Computed values

Compound & Space group & System & Theory & Remark & Result & experimental value \\
\hline
In$_2$TeP & Ama2, #40 & - & DFT (LDA) & - & formation energy 0.00 eV per atom & - \\
Zn$_3$As$_2$ (trizinc diarsenide) & Pn$\bar{3}$m, #224 & - & DFT-PBEsol & - & lattice constant a 5.836 Å; density 5.781 g/cm³; mean distance to the nearest neighbour 2.527 Å; shortest distance from As to its first shell of neighbours 2.527 Å; longest distance from As to its first shell of neighbours 2.527 Å & a = 5.81 Å (diffraction); Zn3As2 (phase not stated): density 5.528 g/cm³ (298 K) \\
RuNi & P3m1, #156 & - & RPBE & doubtful: it includes the strain energy of another functional's geometry & formation energy 0.14 eV per atom & - \\
PtNiCu$_3$ & R3m, #160 & +1% (0001) biaxial strain & EAM (force field) & - & volume 12.3 Å³ per atom & - \\